r2SCAN run on vacancy-ordered double perovskite Rb2PdCl6 (Fm-3m, No. 225) finished: mean atomic volume = 27.2 Å³/atom; vs experiment: volume 27.69 Å³/atom (diffraction)
PBE run on In4GaSb5 (Cm, No. 8) finished: mean atomic volume = 35.2 Å³/atom
RPBE run on KBa3 (P6_3/mmc, No. 194) finished: mean atomic volume = 60.8 Å³/atom
PBE run on Ti8CN3 (C222, No. 21) finished: mean atomic volume = 13.0 Å³/atom
PBE run on PtNiGeSi (Pmc21) finished: mean atomic volume = 14.6 Å³/atom
PBEsol run on GaBNAs (Pmn2_1, No. 31) finished: mean atomic volume = 12.6 Å³/atom
PET-OMAD-S+D3(BJ) (machine-learned potential) run on InAl2N3 (Cmc2_1, No. 36) finished: mean atomic volume = 11.7 Å³/atom
PBEsol run on Pb2STe (R-3m) finished: mean atomic volume = 29.2 Å³/atom
MACE-MPA-0 (machine-learned potential) run on PtRuPd2Ni2Si3 (Amm2, No. 38) finished: mean atomic volume = 13.2 Å³/atom
PBEsol run on Ca2SbCl (P3m1, No. 156) finished: mean atomic volume = 33.0 Å³/atom
r2SCAN+D4 run on wurtzite CdTe (P6_3mc, No. 186) finished: mean atomic volume = 34.8 Å³/atom; vs experiment: CdTe (F-43m): volume 34.01 Å³/atom (diffraction)
r2SCAN run on alpha-SrSi2 finished: mean atomic volume = 23.3 Å³/atom; vs experiment: volume 23.26 Å³/atom (diffraction)
r2SCAN run on Y5Sc3In4N12 (I-4m2, No. 119) finished: mean atomic volume = 13.2 Å³/atom
r2SCAN run on Ni4GeSi (Pmn2_1, No. 31) finished: mean atomic volume = 11.1 Å³/atom
LDA run on CdZnSe2 (P3m1, No. 156) finished: mean atomic volume = 24.6 Å³/atom
PET-OMat-S (machine-learned potential) run on Al3InAsSb3 (R3m) finished: mean atomic volume = 29.9 Å³/atom
MACE-MPA-0 (machine-learned potential) run on InAl5N6 (Cm, No. 8) finished: mean atomic volume = 11.5 Å³/atom
r2SCAN run on NaLiI6O16 (P-4, No. 81) finished: mean atomic volume = 15.5 Å³/atom
PBE run on MoPt2-type VPt2 (Immm, No. 71) finished: mean atomic volume = 14.7 Å³/atom; vs experiment: volume 14.39 Å³/atom (diffraction)
SevenNet-l3i5 (machine-learned potential) run on Ga2AlInSb4 (Pm, No. 6) finished: mean atomic volume = 31.6 Å³/atom
PET-OMat-S (machine-learned potential) run on Cr4Mo3WN8 (P-3m1, No. 164) finished: mean atomic volume = 9.3 Å³/atom
PBE+D3(BJ) run on AuBr (P42/ncm) finished: mean atomic volume = 27.3 Å³/atom; vs experiment: volume 28.02 Å³/atom (diffraction)
PBE run on BaAlGe (P-6m2, No. 187) finished: mean atomic volume = 28.9 Å³/atom
LDA run on Al2In2AsSb3 (Amm2, No. 38) finished: mean atomic volume = 29.3 Å³/atom